Calculations on 2MC-Sb5O7I with DFT-PBE yield a lattice constant a of 7.094 Å, a lattice constant b of 13.299 Å, a lattice constant c of 13.890 Å and a cell angle β of 122.32 degrees.
In experiments on MgTe2O5 (Pbcn), a = 7.239, b = 10.658, c = 5.988 Å (295 K, diffraction, on the paper's own axes). Calculations on MgTe2O5 [Pbcn] with r2SCAN+rVV10 yield a lattice constant a of 7.247 Å, a lattice constant b of 10.627 Å and a lattice constant c of 5.955 Å.
In experiments on SiAs2 (Pa-3), a = 6.023 Å (diffraction). Calculations on pyrite-type silicon diarsenide [Pa-3] with r2SCAN0 yield a lattice constant a of 6.000 Å.
In the lab, ScCl3 (R-3) shows a = 6.39, c = 17.82 Å (DO5). With optB88-vdW, we obtain for ScCl3 (scandium trichloride) [R-3] a lattice constant a of 6.356 Å and a lattice constant c of 17.554 Å.
Experiment gives CdGdCsSe3 (Cmcm) a = 4.278, b = 15.832, c = 11.155 Å (153 K, diffraction, on the paper's own axes). Calculations on CdGdCsSe3 [Cmcm] with rev-vdW-DF2 yield a lattice constant a of 4.291 Å, a lattice constant b of 15.808 Å and a lattice constant c of 11.146 Å.
Measurements on YAlO3 (Pnma) find a = 3.68 Å (perovskite, pseudocubic one-formula cell, on the paper's own axes). With r2SCAN+D4, we obtain for YAlO3 (yttrium monoaluminate) [Pnma] a lattice constant a of 5.311 Å, a lattice constant b of 7.361 Å and a lattice constant c of 5.170 Å.
In experiments on NiB (Cmcm), a = 2.93 Å (oC8, on the paper's own axes). With rev-vdW-DF2, we obtain for NiB [Cmcm] a lattice constant a of 2.941 Å, a lattice constant b of 7.338 Å and a lattice constant c of 2.975 Å.
In experiments on In2O3 (Ia-3), a = 10.11 Å (cubic). With BLYP, we obtain for bixbyite In2O3 [Ia-3] a lattice constant a of 10.400 Å.
In experiments on Cs2CrO4 (Pnma), a = 8.363, b = 6.226, c = 11.135 Å (diffraction, on the paper's own axes). With DFT-r2SCAN, we obtain for Cs2CrO4 (dicesium chromate) [Pnma] a lattice constant a of 8.471 Å, a lattice constant b of 6.309 Å and a lattice constant c of 11.211 Å.
Calculations on In2Na2SiS6 [Cc] with LAK yield a lattice constant a of 12.171 Å, a lattice constant b of 7.793 Å, a lattice constant c of 12.436 Å and a cell angle β of 109.00 degrees.
As measured, NiNb2O6 (Pbcn) has a = 14.022, b = 5.675, c = 5.015 Å (diffraction, on the paper's own axes). With DFT-PBEsol, we obtain for NiNb2O6 (nickel(II) niobate) [Pbcn] a lattice constant a of 13.927 Å, a lattice constant b of 5.644 Å and a lattice constant c of 4.993 Å.
Calculations on NbInCa2O6 [P21/c] with HSEsol yield a lattice constant a of 5.464 Å, a lattice constant b of 5.668 Å, a lattice constant c of 9.572 Å and a cell angle β of 124.97 degrees.